Computed values

Formula, Symmetry, System, Functional, Remark, Result, observed
ordered Mg0.25Zn0.75Te, "Pm, monoclinic", -, HSEsol+SOC, -, calculated band gap 1.9 eV, "Mg0.25Zn0.75Te (alloy, F-43m): band gap = 2.4 eV (UV-vis-NIR transmittance)"
Pt2PdAl, "Fmmm, orthorhombic", -, MACE-MPA-0 (machine-learned potential), -, volume 15 Å³/atom, -
LiGaC, F-43m, on the lattice of LiAlC, DFT-PBEsol, -, calculated smallest direct gap 2.110 eV, -
Ti2CSi MAX phase, -, ε_biax = +0.5% in the (0001) plane, DFT-r2SCAN, -, "energy relative to the unstrained cell 0.707 meV/atom; mean in-plane stress, positive in tension 1.675 GPa", -
Li2HgSiSe4, I-4, -, OFR2, doubtful, hole mass (harmonic mean over directions) 0.561 m_e, -
NaHTe, "C2, monoclinic", -, HSEsol, -, calculated band gap 3.2 eV, -
YSc2AlN4, Cmmm, +2.4% biaxial strain in the (010) plane, rSCAN, -, volume 12 Å³/atom, -
LiCuGa2S4, "I-42m, tetragonal", -, DFT-PBEsol, -, formation energy -0.8 eV/atom, -
Ti5Pt3, "P-4m2, tetragonal", -, DFT-HSE06, -, formation energy -0.9 eV/atom, -
fluorite-type BaF2, -, ε_biax = +1.6% in the (110) plane, DFT-r2SCAN, without LO-TO splitting, highest zone-center phonon frequency 242 cm-1, "unstrained BaF2 (fluorite, Fm-3m): highest zone-centre phonon = 240.9 cm⁻¹ (single crystal, 300 K, Raman spectroscopy)"
Rb2AuBr3Cl, "Amm2, orthorhombic", -, PET-MAD-S 1.6 (machine-learned potential), -, formation energy -1.4 eV/atom, -
SbGa3N3As, "Cm, monoclinic", -, DFT (LDA), doubtful: it includes the strain energy of another functional's geometry, formation energy -0.1 eV/atom, -
Sr2YAuO6, "Fm-3m, cubic", keeping the Ba2YAuO6 lattice, DFT-PBEsol, -, calculated band gap 1.8 eV, -
LaYS2, "P4/mmm, tetragonal", -, HISS, -, elastic constant C13 27.93 GPa; elastic constant C33 230.7 GPa; elastic constant C44 26.40 GPa; Poisson's ratio (Hill average) 0.288; longitudinal speed of sound in a polycrystal 5.497 km/s; transverse speed of sound in a polycrystal 2.998 km/s, -
RuPt, "P4/mmm, tetragonal", keeping the FePt lattice, AM05, without LO-TO splitting, highest zone-center phonon frequency 247 cm-1, -
α-SrSiO3, -, ε_biax = +2.4% in the (001) plane, DD-r²SCANH, -, calculated smallest direct gap 8.559 eV, -